{"compound": "ilmenite-type LiNbO3", "expt.": "LiNbO3 (R3c): longitudinal speed of sound 6.57 km/s (acoustic velocity for backward Brillouin scattering), transverse speed of sound 3600 m/s (single crystal, quasi-shear wave, about 5 deg from Z axis in Y-Z plane), Debye temperature 583 K (4 to 10 K, calorimetric, niobium-rich crystal, heat capacity); LiNbO3 (trigonal, R3c): Poisson's ratio 0.258 (single crystal, 293 K, Hill average of single-crystal constants, adiabatic, resonance)", "method": "r²SCAN", "elastic stiffness coefficient c44 [GPa]": 21.87, "Poisson's ratio (Hill)": 0.304, "speed of sound (longitudinal, polycrystalline) [km/s]": 5.734, "S-wave velocity of the polycrystalline material [km/s]": 3.042, "Debye temperature from elastic wave velocities [K]": 453.3}
{"compound": "Ti2AuCu", "space_group": "P4mm", "method": "PET-OMAD-S (machine-learned potential)", "elastic stiffness coefficient c44 [GPa]": 96.12, "Poisson's ratio (Hill)": 0.296, "speed of sound (longitudinal, polycrystalline) [km/s]": 4.847, "S-wave velocity of the polycrystalline material [km/s]": 2.609, "Debye temperature from elastic wave velocities [K]": 350.8}
{"compound": "ordered Mg0.5Zn0.5O", "space_group": "P-4m2", "method": "PBE", "elastic stiffness coefficient c44 [GPa]": 70.54, "Poisson's ratio (Hill)": 0.339, "speed of sound (longitudinal, polycrystalline) [km/s]": 6.597, "S-wave velocity of the polycrystalline material [km/s]": 3.258, "Debye temperature from elastic wave velocities [K]": 472.4}
{"compound": "ordered LiFeP0.5As0.5", "space_group": "P4mm", "method": "PET-OMat-S (machine-learned potential)", "elastic stiffness coefficient c44 [GPa]": 29.87}
{"compound": "ordered Sc0.6In0.4N", "space_group": "R-3m", "method": "PET-MAD-S 1.6+D3(BJ) (machine-learned potential)", "elastic stiffness coefficient c44 [GPa]": 121.2}
{"compound": "anatase-type ZrO2", "expt.": "ZrO2 (phase not stated): Poisson's ratio 0.31 (engineering ceramic), longitudinal speed of sound 7020 m/s (ceramic, sample density 5.70 g/cm3), transverse speed of sound 3660 m/s (ceramic, sample density 5.70 g/cm3)", "method": "PBE", "elastic stiffness coefficient c44 [GPa]": 21.96, "Poisson's ratio (Hill)": 0.393, "speed of sound (longitudinal, polycrystalline) [km/s]": 6.943, "S-wave velocity of the polycrystalline material [km/s]": 2.917, "Debye temperature from elastic wave velocities [K]": 402.1}
{"compound": "ordered In0.6Ga0.2Al0.2P", "space_group": "R3m", "method": "SevenNet-0 (machine-learned potential)", "elastic stiffness coefficient c44 [GPa]": 25.08, "Poisson's ratio (Hill)": 0.308, "empirically predicted hardness H_V [GPa]": 4.209, "speed of sound (longitudinal, polycrystalline) [km/s]": 4.944, "S-wave velocity of the polycrystalline material [km/s]": 2.606, "Debye temperature from elastic wave velocities [K]": 300.2}
{"compound": "antiferrodistortive SrTiO3", "expt.": "Debye temperature 513 K (single crystal, calorimetric, low-temperature specific heat); SrTiO3 (Pm-3m): Poisson's ratio 0.23; SrTiO3 (perovskite, Pm-3m): longitudinal speed of sound 8.03 km/s (isotropic aggregate), transverse speed of sound 4.778 km/s (298 K, Hill average of single-crystal elastic constants, ultrasonic pulse)", "method": "PBE", "elastic stiffness coefficient c44 [GPa]": 69.22, "Poisson's ratio (Hill)": 0.277, "speed of sound (longitudinal, polycrystalline) [km/s]": 7.541, "S-wave velocity of the polycrystalline material [km/s]": 4.187, "Debye temperature from elastic wave velocities [K]": 603.5}